DFT results

InGa2BAs2P2 in Cm
functional: r²SCAN
mean atomic volume: 20.4 Å³/atom

V7W in I4/mmm
functional: PBEsol
mean atomic volume: 13.3 Å³/atom

Li2TeIBr5 in Cm, -1% uniaxial deformation along [100]
functional: HSE06+D3
mean atomic volume: 29.8 Å³/atom

Ti6Ga2P in P-62m
functional: MS-PBEl
mean atomic volume: 16.0 Å³/atom

Cu2HgTiS4 in I-42m
functional: GAM
mean atomic volume: 21.6 Å³/atom

Li2AlInSeS3 in P1
functional: r²SCAN
mean atomic volume: 22.1 Å³/atom

Cu2Sc2STe3 in C2, +1% (100) biaxial strain
functional: PET-OMat-S+D3(BJ) (machine-learned potential)
mean atomic volume: 22.4 Å³/atom

Cd3Se2Te in Imm2
functional: Stillinger-Weber (force field)
mean atomic volume: 29.7 Å³/atom

Au2In in Fd-3m
functional: r²SCAN
mean atomic volume: 20.3 Å³/atom

Mg2Hg4Se5Te in P3m1
functional: HSE06
mean atomic volume: 29.5 Å³/atom

BaNb2O6 in P4/mmm
functional: TM
mean atomic volume: 14.2 Å³/atom
measured: BaNb2O6 (P21/c): volume = 13.86 Å³/atom (diffraction)

TaGe in Fm-3m
functional: r²SCAN-L
mean atomic volume: 18.1 Å³/atom

AuSbSe2 in R-3m
functional: vdW-DF-C09
mean atomic volume: 30.4 Å³/atom

HgZn5S4Te2 in Cm
functional: PBEsol
mean atomic volume: 22.9 Å³/atom

GeSi2 in P-3m1
functional: SCAN
mean atomic volume: 20.9 Å³/atom

MnSF in P3m1
functional: r²SCAN+rVV10
remark: not the ground state
mean atomic volume: 16.0 Å³/atom

Cd3SSe2 in Cm
functional: r²SCAN
mean atomic volume: 27.7 Å³/atom

SrNiGa3 in I4mm
functional: SevenNet-l3i5 (machine-learned potential)
mean atomic volume: 19.8 Å³/atom

BaAl2Te4 in Cccm
functional: PBEsol
mean atomic volume: 34.2 Å³/atom
measured: BaAl2Te4 (P4/nbm): volume = 34.77 Å³/atom (diffraction)

Ga2B4As3Sb3 in P3m1, -1% (0001) biaxial strain
functional: HSE06
mean atomic volume: 18.4 Å³/atom

ZrTa3Zn2 in Fmm2
functional: r²SCAN+SOC
mean atomic volume: 17.2 Å³/atom

HfGeAs in P4/nmm
functional: MACE-MPA-0 (machine-learned potential)
mean atomic volume: 18.4 Å³/atom

Cd3HgZn2Se6 in Cm
functional: PET-OMAD-S (machine-learned potential)
mean atomic volume: 26.3 Å³/atom

ordered HgS0.25Se0.75 in Pm
functional: r²SCAN-L
mean atomic volume: 29.5 Å³/atom

Li2BaI4 in C2/m
functional: PET-OMat-S (machine-learned potential)
mean atomic volume: 43.9 Å³/atom

NbAl in P213
functional: WC
mean atomic volume: 17.1 Å³/atom

NaLa2TaO6 in P21/c, +3% uniaxial deformation along [100]
functional: r²SCAN
mean atomic volume: 14.0 Å³/atom

ZrPt2S2Se4 in P3m1
functional: LDA
mean atomic volume: 20.0 Å³/atom

Cd3S2Se in C2/c
functional: r²SCAN+rVV10
mean atomic volume: 20.9 Å³/atom

ZrTaSnS6 in P3m1, at 3 GPa
functional: LDA
mean atomic volume: 19.0 Å³/atom

Ba2RuRhGe2 in P-4m2
functional: revTPSS
mean atomic volume: 24.8 Å³/atom

InAlAsP in P-4m2
functional: r²SCAN
mean atomic volume: 24.2 Å³/atom